Q: What does vdW-DF-C09 give for Ge5S4Se6 in P-3m1 (+3.6% isotropic strain within the (0001) plane)?
A: The volume is 21.1 Å³ per atom.

Q: What does LDA give for GeSnO4 in Cmmm?
A: The volume is 10.8 Å³ per atom.

Q: What does PET-OMAD-S (machine-learned potential) give for Ru2IrAg in Pmm2 (+0.5% isotropic strain within the (001) plane)?
A: The volume is 14.3 Å³ per atom.

Experimentally, Pt (Fm-3m) has a volume of 15.08 Å³/atom (diffraction).
Q: What does PET-OMAD-S (machine-learned potential) give for Pt in Fm-3m?
A: The volume is 15.0 Å³ per atom.

Q: What does PET-OMat-S (machine-learned potential) give for Ni3Ag3Bi2 in Pm?
A: The volume is 18.1 Å³ per atom.

Task: estimate the GFN1-xTB (tight binding) result for AlB7P8 in Pmm2.
Answer: volume 17.1 Å³ per atom

Q: What does PET-OMat-S (machine-learned potential) give for Ba2TiVS6 in P-3m1 (+2.25% isotropic strain within the (0001) plane)?
A: The volume is 23.6 Å³ per atom.

Q: What does vdW-DF-cx give for Hf5Zr2N7 in C2/m (at 3 GPa)?
A: The volume is 11.5 Å³ per atom.

Task: estimate the PBEsol result for Cd6Zn2S3Se5 in R3m.
Answer: volume 20.3 Å³ per atom

Task: estimate the r2SCAN result for Zr3CN2 in Immm.
Answer: volume 12.4 Å³ per atom

Q: What does r2SCAN give for Y2Sc3N5 in Immm?
A: The volume is 12.8 Å³ per atom.

Task: estimate the PBEsol result for CdZn3O4 in Cm (-1% biaxial strain in the (100) plane).
Answer: volume 12.7 Å³ per atom

Q: What does PBE give for KLaTi2O6 in I-42m (-0.8% isotropic strain within the (001) plane)?
A: The volume is 12.0 Å³ per atom.

Q: What does MACE-MPA-0+D3(BJ) (machine-learned potential) give for Zr2GeSiO8 in R3m?
A: The volume is 25.1 Å³ per atom.

Task: estimate the rigid-ion Morse (force field) result for Zn4SnSiO8 in I-4 (-1% isotropic strain within the (110) plane).
Answer: volume 12.3 Å³ per atom

Task: estimate the GFN1-xTB (tight binding) result for SiGe in I-4m2.
Answer: volume 23.1 Å³ per atom